First-principles data

Task: estimate the MACE-MPA-0 (machine-learned potential) result for Cs4Sn2Cl4IBr3 in Amm2 (remark: without LO-TO splitting).
Answer: highest zone-center phonon frequency 278 cm⁻¹

Q: What does PBEsol give for Cu3Co3Fe2 in P-4m2, #115 (ε_[110] = +1%, uniaxial)?
A: The mean transverse strain is -0.303 %.

Task: estimate the HSE06 result for TiCaCl5 in C2/c, #15.
Answer: formation energy -2.12 eV per atom

Task: estimate the r2SCAN result for W8Ta2Zr in C2/m, #12.
Answer: elastic Debye temperature 319.2 K

Q: What does PET-OMAD-S (machine-learned potential) give for Bi8Te3 in R-3m, #166 (at a pressure of 6 GPa)?
A: The volume is 30.2 Å³ per atom.

Task: estimate the SCAN0 result for CaHfSe3 in Amm2.
Answer: computed band gap 1.57 eV

Q: What does TM give for VSi2C3 in Cmc2_1, #36?
A: The net magnetic moment is 0.16 μB per atom.

Q: What does r2SCAN give for Pd2CuSn3 in R-3c, #167?
A: The formation energy is -0.32 eV per atom.

Q: What does vdW-DF-cx give for Rb2Si3Te5 in C2/m, #12 (remark: doubtful: the gap is so narrow that the bands may be crossed or inverted)?
A: The computed smallest direct gap is 0.172 eV.

Task: estimate the r2SCAN result for MgGe2Sn2O5 in Cm (on the lattice of MgCd2Sn2O5) (remark: doubtful: a control may not isolate what it is meant to, or may not be quite as described).
Answer: computed smallest direct gap 1.760 eV

Task: estimate the HSE06 result for V2Ba3O8 in R-3m, #166 (ε_[1-100] = +0.5%, uniaxial).
Answer: computed smallest direct gap 5.505 eV and median energy of the optical transitions 9.370 eV
In the lab, unstrained V2Ba3O8 (rhombohedral, R-3m) shows an optical gap of 4.0 eV (fundamental absorption boundary, optical absorption).

Q: What does HSE06 give for ordered Hf0.5Zr0.5CuGa in P-3m1, #164 (remark: doubtful: it includes the strain energy of another functional's geometry)?
A: The energy relative to the P-6m2 order with 50% unlike pairs is -2.729 meV/atom.

Task: estimate the HSE06 result for PbZn2AuBa in I4mm, #107.
Answer: computed band gap 0.00 eV

Q: What does PET-OMat-S (machine-learned potential) give for GaPt2Fe in I4/mmm, #139?
A: The shear modulus (Hill average) is 49.91 GPa, the Young's modulus (Hill average) is 135.1 GPa, the elastic constant C11 is 195.0 GPa, the elastic constant C12 is 151.9 GPa, the elastic constant C13 is 115.6 GPa and the elastic constant C33 is 229.1 GPa.

Q: What does LDA give for kesterite Cu2ZnSiS4 in I-4 (remark: doubtful: it includes the strain energy of another functional's geometry)?
A: The formation energy is -0.67 eV per atom.

Q: What does r²SCAN0 give for tetragonal HfO2 (+4.5% shear, axes [001] and [110])?
A: The computed smallest direct gap is 7.629 eV.
As measured, unstrained HfO2 (monoclinic, P21/c) has a smallest direct gap of 5.61 eV (powder, 300 K, diffuse reflectance).